{"formula": "TiTaSb(100) surface", "sg": "#139", "case": "8.0 Å thick film", "xc": "HISS", "work function [eV]": 4.15}
{"formula": "In3Ga2Sb5", "sg": "#8", "xc": "r²SCAN+rVV10", "computed gap between filled and empty levels [eV]": 0.138}
{"formula": "Sn2O3", "sg": "#12", "case": "sheet, 2L", "xc": "r²SCAN+D3(BJ)-ATM", "cleavage energy [J/m²]": 0.30}
{"formula": "ZrS", "sg": "#129", "xc": "GGA-PBEsol", "density of states within about 0.4 eV of the Fermi level [states/eV per atom]": 0.591}
{"formula": "LiZrPtGa", "sg": "#216", "xc": "PET-OMAD-S+D3(BJ) (machine-learned potential)", "remark": "without LO-TO splitting", "highest zone-center phonon frequency [cm⁻¹]": 404}
{"formula": "U3Pd2PtIn3", "sg": "#174", "xc": "optB88-vdW", "density of states within about 0.4 eV of the Fermi level [states/eV per atom]": 1.929, "spin polarisation near the Fermi level [%]": 68.85, "largest spin moment on one atom [μB]": 2.158}
{"formula": "YInO3", "sg": "#185", "experiment": "band gap 3.8 eV (powder, diffuse reflectance edge)", "xc": "optB88-vdW", "computed widest gap near the Fermi level [eV]": 2.195, "computed gap between filled and empty levels [eV]": 2.195}
{"formula": "Pd4BiAs3(100) surface", "sg": "#44", "case": "9.7 Å thick film", "xc": "r²SCAN", "work function [eV]": 4.73}
{"formula": "Mn2Ga2Si", "case": "(0001) film, roughly 10 angstroms thick, using the ordered phase's crystallographic axes, outermost gallium atoms replaced by indium", "xc": "PBEsol+DMFT", "largest lasting moment of a d shell in the paramagnet [μB]": 2.102, "largest instantaneous moment of a d shell [μB]": 2.672}
{"formula": "Ru4Cu3O12", "sg": "#204", "case": "N-for-O substitution (N_O), substituted fraction x = 1/24", "xc": "GGA-PBEsol", "density of states within about 0.4 eV of the Fermi level [states/eV per atom]": 0.653}
{"formula": "CrMn3Te8", "sg": "#166", "case": "sheet, 2L", "xc": "rVV10", "cleavage energy [J/m²]": 0.48}
{"formula": "WAlO4", "sg": "#12", "xc": "optB88-vdW", "computed widest gap near the Fermi level [eV]": 1.118, "computed gap between filled and empty levels [eV]": 1.118}
{"formula": "ferroelectric LiTaO3", "sg": "#161", "case": "Bi-for-Li substitution (Bi_Li), 12.5% Bi-doped", "experiment": "undoped LiTaO3 (R3c): band gap 4.7 eV", "xc": "DD-RSH-CAM", "remark": "doubtful: the moment doesn't fit the electron count, so bands are partly filled on this k-mesh", "computed widest gap near the Fermi level [eV]": 4.335, "computed gap between filled and empty levels [eV]": 0.000, "net spin moment of the cell [μB]": 0.750, "largest spin moment on one atom [μB]": 0.153}
{"formula": "Ca2Cu2Si(010) surface", "sg": "#15", "case": "11.0 Å thick film", "xc": "PET-OMat-S (machine-learned potential)", "surface energy [J/m²]": 0.75}
{"formula": "TiNi2Al5", "sg": "#10", "case": "In-for-Al substitution (In_Al) (site 3 of 4), substituted fraction x = 1/20", "xc": "BEEF-vdW", "remark": "doubtful: it includes the strain energy of another functional's geometry", "substitution energy [eV]": 1.12}
{"formula": "CaHf4Zn5", "sg": "P4/mmm", "case": "(101) surface, 13.0 Å film", "xc": "r²SCAN+SOC", "work function [eV]": 3.81}
{"formula": "ZrCrAlC", "sg": "#187", "case": "neutral Al-site vacancy (V_Al) (18-fold site), supercell size: 32 atoms, reference: pure elements", "xc": "r²SCAN", "formation energy [eV]": 1.94}
{"formula": "Cs2SrSn2Se4(010) surface", "sg": "#12", "case": "6.3 Å thick film", "xc": "HSE", "mean distance to the nearest neighbour [Å]": 2.828, "distance between the film's outermost nuclei [Å]": 4.222, "shortest distance between two atoms [Å]": 2.460}
{"formula": "NaCN4H3O", "sg": "#51", "case": "B-for-C substitution (B_C), substituted fraction x = 1/4", "xc": "rev-vdW-DF2", "net spin moment of the cell [μB]": 1, "largest spin moment on one atom [μB]": 0.144}
{"formula": "InAl2NP2", "sg": "Imm2", "case": "(100) surface, 9.4 Å film", "xc": "SevenNet-0 (machine-learned potential)", "surface energy [J/m²]": 0.69}
{"formula": "WNi2", "sg": "P6/mmm", "case": "(10-10) surface, 14.0 Å film", "xc": "GGA-PBEsol", "density of states within about 0.2 eV of the Fermi level [states/eV per atom]": 0.840}
{"formula": "NbPt6Sn", "sg": "P4/mmm", "case": "neutral Pt-on-Nb antisite, 32-atom cell, from the pure elements", "xc": "HSE", "remark": "doubtful: it includes the strain energy of another functional's geometry", "formation energy [eV]": 2.05}
{"formula": "UNCl", "sg": "#129", "case": "Ta-for-U substitution (Ta_U), substituted fraction x = 1/8", "xc": "optB86b-vdW+U", "net spin moment of the cell [μB]": 15, "largest spin moment on one atom [μB]": 2.058}
{"formula": "MgY3Ir2RhZn2", "sg": "Amm2", "xc": "r²SCAN", "density of states within about 0.2 eV of the Fermi level [states/eV per atom]": 0.493}